Computed values

When Na₂LiSbSe₄ (space group I-4, #82) is calculated with PBEsol, the electron effective mass is 0.71 m_e.
When XeF4 (space group I4/m) (at 2 GPa) is calculated with r2SCAN+D3(BJ), the computed band gap is 3.65 eV.
We ran LDA on the chromium tin oxide CrSn₂O₆ (space group P4₂/mnm, #136) (-2.4% strain applied along the [110] axis) and found that its magnetic moment is 0.22 μB/atom.
When the yttrium manganese zirconium sulfide Y₂MnZrS₆ (space group R3, #146) (ferromagnetic alignment) is calculated with LDA, the volume is 21.4 Å³/atom.
When CuSnGeO5 (space group C2/c) is calculated with PBEsol, the formation energy is -1.32 eV/atom.
When W2IrPt (space group Pmmm) is calculated with PBEsol, the lowest optical phonon at the zone centre (negative if imaginary) is 110.1 cm⁻¹.
When intermetallic NbGa (space group Pnma, #62) is calculated with HISS, the computed band gap is 0.00 eV.
We ran PBEsol on Hf₂TiSiC₄ (space group P3m1, #156) (P3m1 atomic arrangement with 40% mixed pairs) and found that its volume is 13.5 Å³/atom.
When YIr₂GeP (space group I4mm, #107) is calculated with HSE06 (remark: without LO-TO splitting), the highest zone-center phonon is 440 cm-1.
When Sn3GeTe4 (space group Cmmm) is calculated with PET-OMat-S (machine-learned potential), the volume is 31.4 Å³/atom.
When intermetallic TiNbPd₈ (space group P4/m, #83) is calculated with MACE-MPA-0 (machine-learned potential), the lowest optical phonon at the zone centre (negative if imaginary) is 91.44 cm⁻¹.
We ran r2SCAN+rVV10 on Zr2WReS8 (space group Pmm2) (+4.5% shear strain between [100] and [001]) and found that its mean distance to the nearest neighbour is 2.429 Å, its shortest distance from Re to its first shell of neighbours is 2.398 Å and its longest distance from Re to its first shell of neighbours is 2.419 Å.
When Ag3CuSe2 (space group Ibam) is calculated with LDA (remark: doubtful: it includes the strain energy of another functional's geometry), the energy relative to the R32 structure is 24.80 meV/atom.
When the zirconium molybdenum tungsten oxide ZrMoWO₈ (space group Cm, #8) (under 6 GPa) is calculated with HSE12s, the computed band gap is 4.63 eV.
When intermetallic MnCuZn₆ (space group P4/mmm, #123) (biaxially strained by +3% in the (001) plane) is calculated with r2SCAN, the density of states within about 0.2 eV of the Fermi level is 0.256 states/eV per atom, the spin polarisation near the Fermi level is -19.63 % and the largest spin moment on one atom is 3.735 μB.
When fcc Pd (biaxially strained by +0.75% in the (111) plane) is calculated with PBEsol, the volume is 14.6 Å³/atom. Measurements on unstrained Pd (Fm-3m) find a volume of 14.71 Å³/atom (diffraction).
When SrPd₂AsP₃ (space group Imm2, #44) (biaxially strained by -1.6% in the (010) plane) is calculated with mBEEF, the density of states within about 0.2 eV of the Fermi level is 0.168 states/eV per atom, the energy relative to the unstrained cell is 6.280 meV/atom and the mean in-plane stress, positive in tension is -3.254 GPa.
We ran PBEsol on the yttrium nickel thallium germanide Y₂Ni₃TlGe₄ (space group P-4m2, #115) (remark: without LO-TO splitting) and found that its highest zone-center phonon is 297 cm-1.
We ran r2SCAN on the thallium zinc iodide TlZn₂I₅ (space group C2, #5) and found that its formation energy is -0.84 eV/atom.
When Ga3InAlN5 (space group R3m) is calculated with PET-OMat-S (machine-learned potential) (remark: without LO-TO splitting), the highest zone-center phonon is 654 cm-1.
When the manganese tantalum niobium oxide Mn₄TaNbO₉ (space group P3c1, #158) is calculated with PBEsol, the largest spin moment on one atom is 4.413 μB.
When Ni2CuSn (space group Fm-3m) (-3% biaxial strain in the (111) plane, other dimensions held) is calculated with PBEsol, the density of states within about 0.2 eV of the Fermi level is 0.496 states/eV per atom, the mean Fermi velocity is 6.575 10⁵ m/s, the energy relative to the unstrained cell is 32.39 meV/atom and the mean in-plane stress, positive in tension is -14.66 GPa.
We ran HSE12s on the barium strontium magnesium oxide BaSr₂Mg₃O₆ (space group C2, #5) and found that its electron effective mass is 0.43 m_e.
When the zirconium niobium vanadium nitride ZrNbVN₃ (space group Imm2, #44) is calculated with MACE-MPA-0 (machine-learned potential), the lowest optical phonon at the zone centre (negative if imaginary) is -81.62 cm⁻¹.